PBEsol+DMFT predicts that tetragonal Ti₂ZnSn [P4/mmm] has a largest lasting magnetic moment of any d shell in the paramagnetic regime of 0.380 μ_B, a maximum short-time (τ = 0) d-shell moment of 1.728 μ_B and a mass enhancement factor of 1.392. r2SCAN+rVV10 gives rhombohedral GeSc₂Te₄ [R3̄m] (under biaxial strain of +0.5% in the (0001) plane) a frequency of the lowest Γ-point optical mode (negative values denote imaginary frequencies) of 44.07 cm-1. DFT (PBEsol) gives Heusler FeCo₂Ge (uniaxial [110] strain of +2.4%) a cell volume per atom of 11 Å3/atom. DFT (PBEsol) gives tetragonal Ba₂RuRhGe₂ [P4̄m2] (uniaxial [100] strain of -0.5%) (remark: without LO-TO splitting) a top zone-centre optical mode of 260 cm-1. DFT (PBEsol) gives orthorhombic B₃N₂P [C222] (remark: doubtful) a static relative permittivity of 9. WC predicts that hexagonal Mg₃Y₃ZnSi₂ [P6̄2m] has a density of states N(E) averaged over approximately E_F ± 0.2 eV of 0.511 states/eV per atom. DFT-LDA predicts that tetragonal SnTe [P4₂/mmc] has a density of states N(E) averaged over approximately E_F ± 0.2 eV of 0.631 states/eV per atom. rMS-RPBEl predicts that Cu3Au-type Pt₃Sn (under biaxial strain of +0.5% in the (111) plane) has a cell volume per atom of 16 Å3/atom. In experiments on unstrained Pt3Sn (Pm-3m), the volume is 16.00 Å³/atom (diffraction). DFT (PBEsol) gives monoclinic Na₂MnSnSTe₃ [Cm] a cell volume per atom of 30 Å3/atom. PBEsol+D3(BJ) predicts that tetragonal ZnIn₂SnP₄ [I4̄2m] has a cell volume per atom of 23 Å3/atom. HSEsol predicts that tetragonal Y₂La₄Pd₃Pt₃ [I4/mmm] has a calculated band gap of 0.0 eV. r2SCAN meta-GGA gives orthorhombic TaPd₅ [Cmmm] (under biaxial strain of +2.4% in the (010) plane) an a of 4.047 Å, a unit cell dimension b of 11.29 Å, a unit cell dimension c of 4.057 Å, a calculated density of 12.77 g/cm^3, an average nearest-neighbor distance of 2.718 Å and a shortest Ta nearest-neighbour distance of 2.707 Å. r2SCAN meta-GGA predicts that Zn4SnSiO8 [F-43m] has a frequency of the lowest Γ-point optical mode (negative values denote imaginary frequencies) of 83.48 cm-1, a directionally averaged lattice thermal conductivity κ_L at 300 K of 4.310 W m⁻¹ K⁻¹ and a mean κ_lat of the monoisotopic crystal at T = 300 K of 4.351 W m⁻¹ K⁻¹. MACE-MPA-0 (machine-learned potential) predicts that hexagonal SrCd₂Ag₃ [P6/mmm] has a frequency of the lowest Γ-point optical mode (negative values denote imaginary frequencies) of 24.77 cm-1. r2SCAN meta-GGA predicts that MoSi2-type Ti₂Pd [I4/mmm] has an electron-phonon resistivity at 300 K of 15 uOhm cm. DFT-LDA predicts that cubic BAs [F-43m] (+0.8% uniaxial strain along [110]) has a cell volume per atom of 13 Å3/atom. Experiment gives unstrained BAs (F-43m) a volume of 13.63 Å³/atom (diffraction).